First-principles data

Crystal; Space group; System; experiment; Theory; Remark; Result
Ti₃Ni₄Zn; R3̄m; -; -; r²SCAN; -; energy of formation -0.4 eV/atom
Ca₇MgZr₈(BO₃)₁₆; R3̄; -; -; PBE0; -; net moment 0.0 μB/atom
BaGeTeO6; P312; -; -; r²SCAN; -; "shear modulus 50 GPa; Young's modulus 129 GPa"
Ag2HgGeTeSe3; Cm; interstitial Mg; -; the study of a defect (r²SCAN+rVV10, against HSE06's band edges); -; "defect's formation energy in mid-gap, under the growth that favours it 1.16 eV; interstitial's formation energy in mid-gap, from its element -1.44 eV"
V₅Si₄; P4₁2₁2; -; -; PBEsol; -; net moment 0.0 μB/atom
BeGa₂SiN₄ (103) surface; I4̄; -; -; r²SCAN; may be polar; surface energy 2.9 J/m2
NiMn₃O₈; R3̄m; -; -; r²SCAN+U+rVV10; -; "density 4.73 g/cm³; energy above competing phases 130 meV/atom"
La₄Bi₂O₉; P1; -; -; the study of doping limits (r²SCAN, against HSE06's band edges); -; n-type doping limit below the conduction-band bottom 1.77 eV
ZrAuAl₂; P4/mmm; -; -; r²SCAN; -; net moment 0.0 μB/atom
PrYMg6; R-3m; -; -; r²SCAN; 4f moments left out; net moment 0.0 μB/atom
LiEu₃O₄; Pnma; -; -; r²SCAN; -; "elongation of the equilibrium shape 1.02; flatness of the equilibrium shape 1.01; share of the equilibrium shape on its main form of face 52 %; mean surface energy of the equilibrium shape 0.858 J/m²; formation energy of a 5 nm particle -2.848 eV per atom; sphericity of the equilibrium shape 0.89"
zinc-blende AlP; F-43m; -; -; HSE06; -; "complexity factor of the holes in HSE06 3.5; hole mass in HSE06, in the lightest direction 0.68 mₑ; hole mass in HSE06, in the heaviest direction 0.68 mₑ; least vertical distance from the holes' band to the next, near its edge, in HSE06 0.00 eV; assured complexity factor of the holes in HSE06 3.5; assured density-of-states mass of the holes in HSE06 1.58 mₑ"
Ca₂Bi₂O₅; P1̄; interstitial F; -; the study of a defect (r²SCAN, against HSE06's band edges); -; "defect's formation energy in mid-gap, under the growth that favours it 0.58 eV; mid-gap cost of interstitial F from its element -3.12 eV"
Ca₃₂Ti₇TaN₃₂ (011) surface; P1; -; -; r²SCAN; -; surface energy 1.0 J/m2
ZrVGe; P4/nmm; -; -; r²SCAN; -; bulk modulus 138 GPa
Sr₃Ag₃In₈; Immm; -; -; r²SCAN+rVV10; -; "shear modulus 32 GPa; Young's modulus 81 GPa"
Ba₁₈Sr₃₅ZnO₅₄; P1; -; -; HSE06; -; calculated band gap 4.1 eV
antiperovskite manganese copper nitride (100) surface; Pm3̄m; -; -; r²SCAN; -; surface energy 1.6 J/m2
Ni₃Ir₂; R3̄m; -; -; r²SCAN; -; bulk modulus 262 GPa
Cu6ZnSi; P-6m2; -; -; r²SCAN; -; mean energy of a set of vacancies 0.84 eV
BaAuSn₃; I4mm; -; -; LDA; -; energy of formation -0.6 eV/atom
geikielite (magnesium titanate); -; Rh atom occupying a Ti lattice site; -; r²SCAN, against HSE06's band edges; -; "defect's donor level, below the conduction-band bottom 3.38 eV; defect's acceptor level, above the valence-band top 2.50 eV; defect's deepest level, from the nearer band edge 2.50 eV"
γ-trititanium pentoxide; C2/c; -; Ti3O5 (C2/m): band gap = 0.14 eV; r²SCAN+U; -; calculated band gap 0.1 eV
CuNbO₃; C2/m; Ru atom occupying a Cu lattice site; -; the study of a defect (r²SCAN, against HSE06's band edges); -; defect's formation energy in mid-gap, under the growth that favours it 2.48 eV
YCu (221) surface; Pm3̄m; -; -; r²SCAN; -; work function 3.0 eV
Ca₂HfO₄; Pbam; -; -; QSGW with the vertex; -; "band gap by QSGW with the vertex 7.20 eV; least direct gap by QSGW with the vertex 7.20 eV"
CuNbTe₂ (101̄) surface; P2₁/m; -; -; r²SCAN; on (10−1), N next to Nb, H to Nb and Te; "barrier to splitting adsorbed NH3 in r2SCAN 2.24 eV; barrier to splitting gaseous NH3 in r2SCAN 1.34 eV; energy of NH3's fragments side by side in r2SCAN 1.06 eV; transition-state energy for splitting NH3 in r2SCAN 1.344 eV"
Zr₃CuO (010) surface; Cmcm; -; -; r²SCAN+rVV10; -; surface energy 1.9 J/m2
Y₅Pt₂O₁₂; C2/m; -; -; r²SCAN; -; "shear modulus 70 GPa; Young's modulus 184 GPa"
ThCo2Ni3; Cmmm; -; -; r²SCAN; -; net moment 0.6 μB/atom
MnCoAs; Pnma; -; -; r²SCAN; -; volume 13 Å³/atom
Bi₆O₅F₈; P2₁/c; -; -; r²SCAN; -; bulk modulus 68 GPa